First-principles data

According to SevenNet-0 (machine-learned potential), Y₂OsNiGe₄ in Amm2 (remark: doubtful: it relaxed to a cell whose proportions differ from the given one's by over 8%) has a volume of 18.8 Å³ per atom.
At the PET-OMat-S (machine-learned potential) level, ordered CdS₀.₂Se₀.₈ in I4/m shows a volume of 23.2 Å³ per atom.
At the SevenNet-0 (machine-learned potential) level, BaMnOsO6 in P312 (-1.5% biaxial strain in the (0001) plane) shows a volume of 15.0 Å³ per atom.
According to PET-OMat-S (machine-learned potential), HfZrW2Si4 in Pmmm has a volume of 16.1 Å³ per atom.
Experimentally, Zr5Te4 (I4/m) has a volume of 24.74 Å³/atom (293 K, diffraction). According to r²SCAN, Zr5Te4 in I4/m has a volume of 25.4 Å³ per atom.
At the MS0 level, BaPtIrSi₂ in I-4m2 shows a volume of 21.0 Å³ per atom.
At the HSE06 level, La₃Ru₂Ge₃ in C2/m (-2% (010) biaxial strain) shows a volume of 22.9 Å³ per atom.
According to rev-vdW-DF2, B2 PdAl in Pm-3m (-0.5% uniaxial strain along [111]) has a volume of 14.3 Å³ per atom.